## Ta4Mo3 (C2/m)
EAM (force field) results
volume: 16.9 Å³ per atom

## Y3PtAl3Ge2 (P-62m)
r2SCAN+D3(BJ)+SOC results
volume: 19.4 Å³ per atom

## Pd2Pt2Ni4Si3Ge (Pm)
MACE-MPA-0 (machine-learned potential) results
volume: 13.1 Å³ per atom

## LiYbPb (P-6m2)
DFT (r2SCAN) results
volume: 24.7 Å³ per atom
observed: volume 25.42 Å³/atom (293 K, diffraction)